DFT results

BaTlAs in P3m1, (11-20) slab, 4.6 Å thin film
functional: DFT-r2SCAN
remark: doubtful
work function φ: 3.02 eV

Cs2CrF6, (110) surface slab, ca. 13 Å thick, outermost fluorine exchanged for bromine
functional: HSE12
remark: doubtful: this k-mesh is coarse for a metal
work function φ: 6.99 eV

AuAsTe in C2/m, (001) slab, 13.1 Å thin film
functional: DFT-r2SCAN
average nearest-neighbor distance: 2.554 Å
separation of the film's two opposite outermost atomic planes: 11.85 Å
shortest nearest-neighbor distance: 2.477 Å

CoNiAuCuN in Pmmm
functional: PBEsol+DMFT
largest persistent d-electron local moment in the paramagnet: 1.199 μ_B
max. d-shell μ_inst: 1.658 μ_B
quasiparticle mass enhancement factor m*/mb: 4.038

Mg2NiO4 in Imma, Au substituting for Ni, 1 in 8
functional: DFT-r2SCAN
remark: doubtful
substitution energy: 2.77 eV

plattnerite (plumbic oxide), (110) slab, 3.5 Å thin film
functional: DFT-PBEsol
calculated Eg: 0.00 eV
measured: bulk PbO2 (β, P42/mnm): optical gap = 1.7 eV

Y2CuSe in P2_1/m, neutral V_Y defect (7-fold site), 32-atom cell, chemical potentials of the pure elements
functional: DFT-HSE06
remark: doubtful: it includes the strain energy of another functional's geometry
E_f: 2.85 eV

huanzalaite (magnesium wolframate), S_O defect (next to 1 W), on 1 of 16 sublattice sites
functional: DFT-PBEsol
substitution energy: 4.32 eV

Y4HfN5 in I4/m, (110) slab, 21.3 Å thin film
functional: HSE12s
work function φ: 1.92 eV

Sr2CN2F2 in P-3m1, (11-20) slab, 4.0 Å thin film
functional: r²SCAN+D4
EA: 1.06 eV

RbLiTeCl6 in P312
functional: PET-OMat-S (machine-learned potential)
remark: without LO-TO splitting
highest Γ-point phonon frequency: 288 cm-1

MgHgSi2P4 in I-4
functional: DFT-PBEsol
average high-frequency dielectric constant: 11.21
mean long-wavelength refractive index: 3.347

MgCdHg4S6 in Cm
functional: LAK
hole effective mass mh* harmonically averaged over directions: 0.334 m_0

GdCuS2 in P2_1/c
functional: DFT-r2SCAN
mean atomic volume: 18.9 Å^3/atom
measured: volume = 18.79 Å³/atom (diffraction)

Ir2Rh3 in P2_1/m, (010) slab, 3.8 Å thin film
functional: DFT-r2SCAN
density of states N(E) averaged over approximately EF ± 0.2 eV: 1.926 states/eV per atom

Ti5TaN6 in C2/m
functional: DFT-HSE06
remark: doubtful: it includes the strain energy of another functional's geometry
formation energy: -1.70 eV per atom

Tl2MnSnCl6 in R-3, (11-20) slab, 7.4 Å thin film
functional: DFT-r2SCAN
remark: not the ground state
EA: 3.32 eV

InGa2Al5N8 in Pmm2, neutral V_N defect (site 2 of 6), 32-atom cell, chemical potentials of the pure elements
functional: DFT-HSE06
remark: doubtful: it includes the strain energy of another functional's geometry
E_f: 4.65 eV

K4CdBi2 in R-3m, neutral V_Bi defect, 28-atom cell, chemical potentials of the pure elements
functional: MS-B86bl
remark: doubtful: it includes the strain energy of another functional's geometry
E_f: 1.65 eV

MnNi14Sn in P4/mmm, neutral V_Ni defect (site 5 of 5), 32 atoms per supercell
functional: SOGGA
density of states N(E) averaged over approximately EF ± 0.4 eV: 1.384 states/eV per atom
spin polarisation in the vicinity of the Fermi level: -39.84 %
cell spin magnetic moment: 19.06 μ_B
largest atomic spin magnetic moment: 3.325 μ_B

FeBi2O6 in P4_2/mnm, As_Bi defect, on 1 of 8 sublattice sites
functional: DFT-PBEsol
remark: doubtful
substitution energy: -0.26 eV

LaHfAu2Ga2 in Amm2, neutral V_Ga defect, 24 atoms per supercell
functional: DFT-r2SCAN
average displacement of first-nearest-neighbor atoms away from the defect site: -0.028 Å
maximum change in position of a host atom: 0.516 Å

SnSi4CGe4 in I-4m2
functional: BLYP
density of states N(E) averaged over approximately EF ± 0.4 eV: 0.157 states/eV per atom

Zr2IrPtSi2 in Pmn2_1, neutral Pt_Si defect (next to 3 Ir, 1 Pt and 5 Zr), 24 atoms per supercell
functional: rMS-RPBEl
density of states N(E) averaged over approximately EF ± 0.4 eV: 0.518 states/eV per atom

Cd7Se6Te in I-4m2, As substituting for Se (site 2 of 3), 1 in 12
functional: DFT-HSE06
calculated largest gap near EF: 1.085 eV
calculated E_gap (HOMO-LUMO): 0.000 eV

Ba2BiTaO6 in R-3
functional: SG4
calculated largest gap near EF: 2.446 eV
calculated E_gap (HOMO-LUMO): 2.446 eV
measured: Ba2BiTaO6 (R-3): band gap = 3.2 eV (film, 40 nm, optical absorption)

In3AlN3As in Pm, Te_As defect, on 1 of 4 sublattice sites
functional: optPBE-vdW
density of states N(E) averaged over approximately EF ± 0.4 eV: 0.169 states/eV per atom

Mg4Rh3Cu in I4/mmm, (100) slab, 10.9 Å thin film
functional: DFT-PBEsol
density of states N(E) averaged over approximately EF ± 0.2 eV: 0.391 states/eV per atom

InAl3As3Sb in P3m1, neutral As-on-Sb antisite, 32-atom cell, from the pure elements
functional: DFT (LDA)
remark: doubtful: it includes the strain energy of another functional's geometry
E_f: -0.55 eV

Sr2Cu3Ga4Ge in P-4m2, Sn_Ge defect, on 1 of 4 sublattice sites
functional: DFT-PBEsol
substitution energy: 0.05 eV

ZrMnP in Pnma, Hf_Zr defect, with 25% hafnium
functional: optB86b-vdW
density of states N(E) averaged over approximately EF ± 0.4 eV: 0.559 states/eV per atom
spin polarisation in the vicinity of the Fermi level: -22.08 %
cell spin magnetic moment: 7.374 μ_B
largest atomic spin magnetic moment: 1.886 μ_B

FrK2As in Fm-3m, (110) surface, 8.8 Å film
functional: DFT-PBEsol
work function φ: 2.48 eV